First-principles data

VCrW (I4mm) by optB86b-vdW -> volume 13 Å³ per atom
monoclinic Ga2S3 (Cc), +1.2% biaxial strain in the (001) plane by PBEsol -> volume 22 Å³ per atom [observed: unstrained Ga2S3 (Cc): volume = 21.34 Å³/atom (294 K, diffraction)]